{"formula": "rock-salt NbC", "sg": "Fm-3m", "case": "at 4.5 gigapascals", "xc": "BLYP", "density of states within about 0.2 eV of the Fermi level [states/eV per atom]": 0.391, "mean Fermi velocity [10⁵ m/s]": 7.647, "Drude plasma energy (mean over directions) [eV]": 7.232, "resistivity times mean free path, ρλ (mean over directions) [10⁻¹⁶ Ω m²]": 7.293}
{"formula": "rhombohedral Na3AsS3", "sg": "R3c", "xc": "SevenNet-0 (machine-learned potential)", "remark": "without LO-TO splitting", "highest zone-center phonon frequency [cm⁻¹]": 346}
{"formula": "CuAu-I ordered In0.5Ga0.5As", "case": "at 6 gigapascals", "xc": "PBEsol", "volume [Å³ per atom]": 23.4}
{"formula": "orthorhombic niobium tungsten oxide (Nb3WO8)", "sg": "Cmmm", "case": "at 3 gigapascals", "xc": "optB88-vdW", "density of states within about 0.4 eV of the Fermi level [states/eV per atom]": 0.448}
{"formula": "LiNbO2", "sg": "P63/mmc", "case": "+1% biaxial strain in the (0001) plane", "measured": "unstrained LiNbO2 (P63/mmc): volume 9.66 Å³/atom (diffraction)", "xc": "PBE", "volume [Å³ per atom]": 9.9}
{"formula": "Fe2Co3Ni3", "sg": "P-4m2", "xc": "PBEsol", "net magnetic moment [μB per atom]": 1.49}
{"formula": "tetragonal ruthenium oxide (RuO2)", "sg": "P42/mnm", "xc": "revPBE", "density of states within about 0.2 eV of the Fermi level [states/eV per atom]": 0.606}
{"formula": "tetragonal ordered Ga0.5Al0.5N", "sg": "P4/mmm", "xc": "PET-MAD-S 1.6+D3(BJ) (machine-learned potential)", "volume [Å³ per atom]": 8.7}